{"formula": "InGa2AlAs4", "sg": "R3m", "case": "on the lattice of InGa2AlP4", "xc": "PBEsol", "remark": "doubtful", "low-frequency dielectric constant": 13.2}
{"formula": "GaAl3P2As2", "sg": "Amm2", "case": "at 2 GPa", "xc": "PBEsol", "computed minimum direct band gap [eV]": 1.310}
{"formula": "AuCoSr₂O", "sg": "P4/mmm", "xc": "LDA", "magnetization M [μB/atom]": 0.14}
{"formula": "AlGa₄N₄As", "sg": "I4̄m2", "xc": "rev-vdW-DF2", "density of states within about 0.2 eV of the Fermi energy [states/eV per atom]": 0.093}
{"formula": "YSc2In2N5", "sg": "C2/m", "xc": "HSE06", "computed energy band gap [eV]": 2.51}
{"formula": "kesterite CdCu₂GeS₄", "measured": "CdCu2GeS4 (orthorhombic wurtzite-like, Pmn21): band gap = 2.05 eV (quoted from earlier experiment)", "xc": "GW (G0W0 from r2SCAN)", "computed energy band gap [eV]": 1.14}
{"formula": "FeIr3", "sg": "P4/mmm", "case": "+1.2% biaxial strain in the (110) plane", "measured": "unstrained FeIr3 (chengdeite, Pm-3m): density = 19.3 g/cm³ (X-ray density)", "xc": "PBEsol", "lattice constant a [Å]": 3.781, "unit cell dimension c [Å]": 3.808, "density [g cm⁻³]": 19.30, "mean distance to the closest neighbouring atom [Å]": 2.649, "shortest center-to-vertex distance in the Fe coordination polyhedron [Å]": 2.649, "longest Fe bond length in the first coordination shell [Å]": 2.697}
{"formula": "V₂Hf₂CN₂", "sg": "Imm2", "xc": "PBEsol", "density of states within about 0.2 eV of the Fermi energy [states/eV per atom]": 0.570, "Voigt–Reuss–Hill shear modulus [GPa]": 131.0, "polycrystalline Young's modulus (Hill) [GPa]": 331.9, "Poisson's ratio (Hill)": 0.267, "polycrystalline longitudinal sound velocity [km s⁻¹]": 6.329, "speed of sound (shear waves, polycrystal) [km s⁻¹]": 3.571}
{"formula": "AlIn₃As₃P", "sg": "R3m", "xc": "LDA", "volume per atom [Å³ per atom]": 25.6}
{"formula": "CdRuPdIn", "sg": "F-43m", "xc": "AM05", "volume per atom [Å³ per atom]": 16.3}
{"formula": "ordered Sr₀.₅Ca₀.₅Sb₂", "sg": "P1̄", "case": "-0.5% biaxial strain parallel to (001)", "xc": "r²SCAN", "volume per atom [Å³ per atom]": 30.9}
{"formula": "Ba2SeS2", "sg": "Cmc21", "xc": "r2SCAN+D4", "volume per atom [Å³ per atom]": 30.2}
{"formula": "HgMg₃S₂SeTe", "sg": "Cm", "xc": "MACE-MPA-0 (machine-learned potential)", "Voigt–Reuss–Hill shear modulus [GPa]": 16.06, "polycrystalline Young's modulus (Hill) [GPa]": 42.81, "maximum zone-centre vibrational frequency of the computational cell [cm^-1]": 305.0, "ΔH_mix relative to Hg₄S₂SeTe (Cm) and Mg₄S₂SeTe (Cm) [meV atom⁻¹]": 19.47, "Poisson's ratio (Hill)": 0.333, "polycrystalline longitudinal sound velocity [km s⁻¹]": 3.984}
{"formula": "Al₃Sc₄N₇", "sg": "R3m", "xc": "r²SCAN", "computed minimum direct band gap [eV]": 1.800}
{"formula": "AlZn₂CuS₄", "sg": "I4̄2m", "xc": "optB88-vdW", "volume per atom [Å³ per atom]": 19.5}
{"formula": "Al₅PtRu₄", "sg": "P4/mmm", "xc": "HSE06", "K0 [GPa]": 220}
{"formula": "Y2SSe2", "sg": "Immm", "xc": "PBEsol", "computed minimum direct band gap [eV]": 1.387}
{"formula": "TiZrHf₂Se₈", "sg": "C2/m", "xc": "r2SCAN+rVV10", "lattice constant a [Å]": 12.33, "b lattice parameter [Å]": 7.432, "unit cell dimension c [Å]": 8.908, "density [g cm⁻³]": 6.352, "mean distance to the closest neighbouring atom [Å]": 2.618, "conventional unit-cell parameter β [°]": 133.8}
{"formula": "GaInO₃", "sg": "R3c", "case": "-0.75% biaxial strain parallel to (0001)", "xc": "PBEsol", "strain energy Es [meV atom⁻¹]": 1.540, "⟨σ∥⟩ (tension positive) [GPa]": -3.000}
{"formula": "Zn5S2Se3", "sg": "Imm2", "case": "+1.2% uniaxial strain along [010]", "xc": "r²SCAN", "longest S bond length in the first coordination shell [Å]": 2.358, "strain averaged over the two transverse directions [%]": -0.352}
{"formula": "In₂LiPtTi₂", "sg": "P6̄m2", "xc": "LDA", "E_f [eV per atom]": -0.38}
{"formula": "AgCdAu₆", "sg": "Cmmm", "xc": "HSE06", "volume per atom [Å³ per atom]": 17.9}
{"formula": "Pt₁₀RhIr", "sg": "I4/mmm", "case": "P = 1.5 GPa", "xc": "r²SCAN", "lattice constant a [Å]": 3.910, "unit cell dimension c [Å]": 23.53, "density [g cm⁻³]": 20.74, "mean distance to the closest neighbouring atom [Å]": 2.740, "shortest center-to-vertex distance in the Rh coordination polyhedron [Å]": 2.716, "longest Rh bond length in the first coordination shell [Å]": 2.765}
{"formula": "CsSbTe₂", "sg": "R3m", "xc": "HSE06", "conduction-band effective mass [m₀]": 0.16}